Task: estimate the r2SCAN meta-GGA result for hexagonal rhenium diboride (P63/mmc, no. 194).
Answer: density of states within about 0.4 eV of the Fermi level 0.351 states/eV per atom

Q: What does r2SCAN meta-GGA give for hexagonal Be2Hf (P6/mmm, no. 191) (ε_[11-20] = +1.5%, uniaxial) (remark: without LO-TO splitting)?
A: The highest zone-center phonon frequency is 630 cm⁻¹.

Task: estimate the DFT (PBEsol) result for In3AlO6 (Cmc21) (on the lattice of Lu3AlO6).
Answer: theoretical band gap 0.3 eV

Q: What does MS2 give for GaBP2 (P3m1)?
A: The theoretical band gap is 0.5 eV.

Task: estimate the HSE06 hybrid DFT result for Ge2H12B2N2 (P21/c) (remark: doubtful).
Answer: hole mass (harmonic mean over directions) 2.594 m_e

Q: What does r2SCAN+D3(BJ) give for O (C2/m) (remark: doubtful)?
A: The hole mass (harmonic mean over directions) is 2.034 m_e.

Q: What does r2SCAN+rVV10 give for trigonal WVS2Se2 (P3m1, no. 156)?
A: The volume is 19 Å³ per atom.

Q: What does rVV10 give for triclinic C14H10Cl4FeO2S7 (P-1, no. 2)?
A: The volume is 14 Å³ per atom.
Experimentally, it has a volume of 14.71 Å³/atom (296 K, diffraction).

Q: What does HSE06+D3(BJ) give for CBr3F (Pnma) (at 1.5 GPa)?
A: The theoretical smallest direct gap is 4.736 eV.

Task: estimate the SCAN+rVV10 result for rhombohedral CsScSSe (R3m, no. 160).
Answer: mean electron effective mass 0.53 electron masses

Task: estimate the r2SCAN meta-GGA result for VWB4 (Pmma).
Answer: formation energy -0.4 eV per atom

Q: What does HSE06 hybrid DFT give for hexagonal InB2N3 (P63/m, no. 176) (under an applied pressure of 2 GPa)?
A: The mean electron effective mass is 0.29 electron masses.

Task: estimate the r2SCAN meta-GGA result for tetragonal CuRuSi2 (P4/mmm, no. 123).
Answer: density 7.228 g/cm³, mean distance to the nearest neighbour 2.529 Å, lattice constant a 2.960 Å, lattice constant c 17.36 Å and mean distance from the Si site to its 14 nearest neighbours 2.714 Å

Task: estimate the HLE17 result for monoclinic BaPbHgO2I2 (Cm, no. 8) (remark: doubtful).
Answer: mean electron effective mass 1.09 electron masses

Q: What does HSE06 hybrid DFT give for orthorhombic ordered Mg0.5Zn0.5Na2SiSe4 (Amm2, no. 38) (under an applied pressure of 2 GPa)?
A: The volume is 26 Å³ per atom.

Task: estimate the B3PW91 result for triclinic GaAlSTeSe (P1, no. 1).
Answer: theoretical smallest direct gap 3.172 eV and median energy of the optical transitions 6.403 eV

Task: estimate the PET-OMat-S (machine-learned potential) result for TaCo4Si5 (P4/mmm).
Answer: lowest optical phonon at the zone centre (negative if imaginary) 52.46 cm⁻¹

Task: estimate the HISS result for triclinic YSO (P1, no. 1) (Cm-ordered, unlike-pair fraction 64%) (remark: doubtful: it includes the strain energy of another functional's geometry).
Answer: energy relative to the Cm order with 82% unlike pairs 46.35 meV/atom

Task: estimate the rev-vdW-DF2 result for alpha-nitrogen (N) (initial structure: P213).
Answer: theoretical smallest direct gap 7.227 eV
In the lab, N2 (Pa-3) shows an optical gap of 8.5 eV (film, 6 K, VUV absorption).

Task: estimate the r2SCAN meta-GGA result for rhombohedral ordered Sc0.5Ga0.5N (R-3m, no. 166) (cell parameters taken from InGaN2).
Answer: lowest optical phonon at the zone centre (negative if imaginary) 118.6 cm⁻¹

Task: estimate the HSE06 hybrid DFT result for tetragonal SbSO (I4/mmm, no. 139) (remark: doubtful).
Answer: theoretical band gap 0.4 eV

Task: estimate the r2SCAN meta-GGA result for trigonal Ge2Si5C (P3m1, no. 156).
Answer: formation energy 0.3 eV per atom

Q: What does HSE06 hybrid DFT give for monoclinic La6GeTe3S2 (C2/m, no. 12)?
A: The volume is 30 Å³ per atom.

Task: estimate the DFT (PBEsol) result for rhombohedral YRu2NiGa4 (R-3m, no. 166) (cell parameters taken from YCo2NiGa4).
Answer: density of states within about 0.2 eV of the Fermi level 0.469 states/eV per atom, shear modulus (Hill average) 65.69 GPa, Young's modulus (Hill average) 175.2 GPa, elastic constant C11 328.2 GPa, elastic constant C12 153.5 GPa and elastic constant C13 132.4 GPa